Simulation summary

AuBa5P2O (No. 36) by r2SCAN+rVV10 (remark: metallic, and in good metals electrons carry most of the heat) => ratio of bulk modulus to shear modulus 2.82, longitudinal speed of sound 2.96 km s⁻¹, transverse acoustic velocity 1.45 km s⁻¹, mean sound velocity vm 1.63 km s⁻¹, Debye temp. 155 K, minimum lattice thermal conductivity 0.33 W/m-K
PtNi3Ca2As4 (No. 115) by DFT-r2SCAN (remark: metallic, and in good metals electrons carry most of the heat) => ratio of bulk modulus to shear modulus 3.34, longitudinal speed of sound 4.62 km s⁻¹, transverse acoustic velocity 2.14 km s⁻¹, mean sound velocity vm 2.41 km s⁻¹, Debye temp. 280 K, minimum lattice thermal conductivity 0.75 W/m-K
Ga4Fe (No. 229) by DFT-r2SCAN (remark: metallic, and in good metals electrons carry most of the heat) => ratio of bulk modulus to shear modulus 1.62, longitudinal speed of sound 5.00 km s⁻¹, transverse acoustic velocity 2.91 km s⁻¹, mean sound velocity vm 3.23 km s⁻¹, Debye temp. 374 K, minimum lattice thermal conductivity 0.91 W/m-K
BeK4As2 (No. 166) by r2SCAN+rVV10 => ratio of bulk modulus to shear modulus 2.27, longitudinal speed of sound 3.62 km s⁻¹, transverse acoustic velocity 1.91 km s⁻¹, mean sound velocity vm 2.13 km s⁻¹, Debye temp. 197 K, minimum lattice thermal conductivity 0.40 W/m-K
InY2CaN (No. 123) by DFT-r2SCAN (remark: metallic, and in good metals electrons carry most of the heat) => ratio of bulk modulus to shear modulus 1.22, longitudinal speed of sound 5.74 km s⁻¹, transverse acoustic velocity 3.59 km s⁻¹, mean sound velocity vm 3.96 km s⁻¹, Debye temp. 417 K, minimum lattice thermal conductivity 0.90 W/m-K
MgB12 (Fm-3m) by DFT-r2SCAN => ratio of bulk modulus to shear modulus 1.17, longitudinal speed of sound 13.4 km s⁻¹, transverse acoustic velocity 8.43 km s⁻¹, mean sound velocity vm 9.28 km s⁻¹, Debye temp. 1389 K, minimum lattice thermal conductivity 4.3 W/m-K
HfBaSb2 (No. 166) by r2SCAN+rVV10 (remark: metallic, and in good metals electrons carry most of the heat) => ratio of bulk modulus to shear modulus 1.82, longitudinal speed of sound 3.64 km s⁻¹, transverse acoustic velocity 2.05 km s⁻¹, mean sound velocity vm 2.28 km s⁻¹, Debye temp. 215 K, minimum lattice thermal conductivity 0.43 W/m-K
Rh2LaAs2 (No. 12) by DFT-r2SCAN (remark: metallic, and in good metals electrons carry most of the heat) => ratio of bulk modulus to shear modulus 2.41, longitudinal speed of sound 4.26 km s⁻¹, transverse acoustic velocity 2.20 km s⁻¹, mean sound velocity vm 2.46 km s⁻¹, Debye temp. 273 K, minimum lattice thermal conductivity 0.67 W/m-K; vs observed: Rh2LaAs2 (tetragonal CaBe2Ge2-type, P4/nmm): Debye temperature = 300 K (single crystal, calorimetric, relaxation calorimetry)
ZnTi10Sb5 (No. 97) by DFT-r2SCAN (remark: metallic, and in good metals electrons carry most of the heat) => ratio of bulk modulus to shear modulus 1.88, longitudinal speed of sound 5.68 km s⁻¹, transverse acoustic velocity 3.17 km s⁻¹, mean sound velocity vm 3.53 km s⁻¹, Debye temp. 401 K, minimum lattice thermal conductivity 0.97 W/m-K
Ga5Ir3Ca2 (No. 72) by DFT-r2SCAN (remark: metallic, and in good metals electrons carry most of the heat) => ratio of bulk modulus to shear modulus 2.52, longitudinal speed of sound 4.45 km s⁻¹, transverse acoustic velocity 2.27 km s⁻¹, mean sound velocity vm 2.54 km s⁻¹, Debye temp. 288 K, minimum lattice thermal conductivity 0.73 W/m-K
terbium phosphate (No. 14) by DFT-r2SCAN => ratio of bulk modulus to shear modulus 2.03, longitudinal speed of sound 6.12 km s⁻¹, transverse acoustic velocity 3.34 km s⁻¹, mean sound velocity vm 3.72 km s⁻¹, Debye temp. 492 K, minimum lattice thermal conductivity 1.4 W/m-K
Ca2ScPt3Ge4 (P-4m2) by DFT-r2SCAN (remark: metallic, and in good metals electrons carry most of the heat) => ratio of bulk modulus to shear modulus 3.55, longitudinal speed of sound 4.11 km s⁻¹, transverse acoustic velocity 1.86 km s⁻¹, mean sound velocity vm 2.09 km s⁻¹, Debye temp. 231 K, minimum lattice thermal conductivity 0.60 W/m-K
FeMn3S6 (No. 148) by DFT-r2SCAN (remark: metallic, and in good metals electrons carry most of the heat) => ratio of bulk modulus to shear modulus 1.51, longitudinal speed of sound 5.18 km s⁻¹, transverse acoustic velocity 3.07 km s⁻¹, mean sound velocity vm 3.40 km s⁻¹, Debye temp. 389 K, minimum lattice thermal conductivity 0.93 W/m-K
CaY2Ga6 (P6/mmm) by DFT-r2SCAN (remark: metallic, and in good metals electrons carry most of the heat) => ratio of bulk modulus to shear modulus 1.30, longitudinal speed of sound 5.14 km s⁻¹, transverse acoustic velocity 3.17 km s⁻¹, mean sound velocity vm 3.50 km s⁻¹, Debye temp. 375 K, minimum lattice thermal conductivity 0.83 W/m-K
La3AgGa3 (C2/m) by DFT-r2SCAN (remark: metallic, and in good metals electrons carry most of the heat) => ratio of bulk modulus to shear modulus 2.07, longitudinal speed of sound 3.65 km s⁻¹, transverse acoustic velocity 1.98 km s⁻¹, mean sound velocity vm 2.21 km s⁻¹, Debye temp. 221 K, minimum lattice thermal conductivity 0.48 W/m-K
AgPd3La2As4 (No. 115) by DFT-r2SCAN (remark: metallic, and in good metals electrons carry most of the heat) => ratio of bulk modulus to shear modulus 3.27, longitudinal speed of sound 4.28 km s⁻¹, transverse acoustic velocity 1.99 km s⁻¹, mean sound velocity vm 2.25 km s⁻¹, Debye temp. 246 K, minimum lattice thermal conductivity 0.62 W/m-K
V4FeRu5 (P4/mmm) by DFT-r2SCAN (remark: metallic, and in good metals electrons carry most of the heat) => ratio of bulk modulus to shear modulus 2.41, longitudinal speed of sound 6.35 km s⁻¹, transverse acoustic velocity 3.29 km s⁻¹, mean sound velocity vm 3.68 km s⁻¹, Debye temp. 461 K, minimum lattice thermal conductivity 1.3 W/m-K
Ru2GaGe (Fm-3m) by DFT-r2SCAN (remark: metallic, and in good metals electrons carry most of the heat) => ratio of bulk modulus to shear modulus 2.64, longitudinal speed of sound 5.74 km s⁻¹, transverse acoustic velocity 2.88 km s⁻¹, mean sound velocity vm 3.23 km s⁻¹, Debye temp. 404 K, minimum lattice thermal conductivity 1.1 W/m-K
Pd3Ni (No. 123) by DFT-r2SCAN (remark: metallic, and in good metals electrons carry most of the heat) => ratio of bulk modulus to shear modulus 2.68, longitudinal speed of sound 4.99 km s⁻¹, transverse acoustic velocity 2.49 km s⁻¹, mean sound velocity vm 2.79 km s⁻¹, Debye temp. 346 K, minimum lattice thermal conductivity 0.96 W/m-K
Ga4Ir3NiCa2 (No. 115) by DFT-r2SCAN (remark: metallic, and in good metals electrons carry most of the heat) => ratio of bulk modulus to shear modulus 3.72, longitudinal speed of sound 4.25 km s⁻¹, transverse acoustic velocity 1.89 km s⁻¹, mean sound velocity vm 2.13 km s⁻¹, Debye temp. 243 K, minimum lattice thermal conductivity 0.66 W/m-K
AlAsSe4 (No. 15) by r2SCAN+rVV10 => ratio of bulk modulus to shear modulus 2.13, longitudinal speed of sound 2.38 km s⁻¹, transverse acoustic velocity 1.28 km s⁻¹, mean sound velocity vm 1.43 km s⁻¹, Debye temp. 138 K, minimum lattice thermal conductivity 0.29 W/m-K
NiFe2P2O8 (No. 14) by r2SCAN+U => ratio of bulk modulus to shear modulus 2.15, longitudinal speed of sound 6.36 km s⁻¹, transverse acoustic velocity 3.41 km s⁻¹, mean sound velocity vm 3.81 km s⁻¹, Debye temp. 504 K, minimum lattice thermal conductivity 1.4 W/m-K
ordered Mg3In0.8Ga0.2 (No. 123) by DFT-r2SCAN (remark: metallic, and in good metals electrons carry most of the heat) => ratio of bulk modulus to shear modulus 1.90, longitudinal speed of sound 4.74 km s⁻¹, transverse acoustic velocity 2.63 km s⁻¹, mean sound velocity vm 2.93 km s⁻¹, Debye temp. 313 K, minimum lattice thermal conductivity 0.71 W/m-K
Zn6VMg (No. 123) by DFT-r2SCAN (remark: metallic, and in good metals electrons carry most of the heat) => ratio of bulk modulus to shear modulus 1.97, longitudinal speed of sound 4.70 km s⁻¹, transverse acoustic velocity 2.59 km s⁻¹, mean sound velocity vm 2.88 km s⁻¹, Debye temp. 349 K, minimum lattice thermal conductivity 0.91 W/m-K